Simulation summary

| Compound | Symmetry | System | Method | Result | measured |
|---|---|---|---|---|---|
| HfTeSe | - | ultrathin sheet | PBE | a-axis lattice constant 3.861 Å; ⟨dNN⟩ 2.757 Å; thickness t measured between outermost atomic centres 3.692 Å; mean separation ⟨d⟩ between selenium and its 3 closest neighbors 2.692 Å; mean separation ⟨d⟩ between tellurium and its 3 closest neighbors 2.895 Å | - |
| ordered Sn0.5Ge0.5 | R-3m | - | PBEsol | a-axis lattice constant 4.322 Å; c-axis lattice parameter 21.17 Å; density 5.568 g cm⁻³; ⟨dNN⟩ 2.556 Å; smallest separation between two non-hydrogen atoms 2.465 Å | - |
| ilmenite-type LiNbO3 | R-3 | - | PBEsol | a-axis lattice constant 5.193 Å; c-axis lattice parameter 14.16 Å | a = 5.212, c = 14.356 Å (powder, Powder X-ray Rietveld refinement) |
| ordered W0.5Mo0.5Se2 | P-6m2 | substitutional vanadium on the Mo site, under -1.6% of biaxial strain in the (0001) plane, 1 in 4 | PBE+D3(BJ) | a-axis lattice constant 3.227 Å; c-axis lattice parameter 12.71 Å; average distance from the impurity site to the 6 nearest atoms 2.469 Å; relative change in volume per atom -0.888 % | - |
| Mg2ZnO3 | P3m1 | - | LDA | a-axis lattice constant 3.239 Å; c-axis lattice parameter 15.16 Å | - |
| Mg2GeSiN4 | Pc | substitutional Ga on the Si site (GaSi), 1 in 4 | PBEsol | a-axis lattice constant 5.107 Å; length of lattice vector b 5.439 Å; c-axis lattice parameter 8.327 Å; average distance from the impurity site to the 4 nearest atoms 1.920 Å; relative change in volume per atom 1.897 % | - |
| ordered Hf0.25Zr0.75O2 | Amm2 | - | r2SCAN | a-axis lattice constant 3.594 Å; length of lattice vector b 7.183 Å; c-axis lattice parameter 10.43 Å | - |
| full-Heusler Ni2MnSn | - | - | PBEsol | a-axis lattice constant 5.962 Å; density 9.123 g cm⁻³; ⟨dNN⟩ 2.582 Å; shortest interatomic contact 2.582 Å | a = 6.046 Å (L2_1 Heusler austenite) |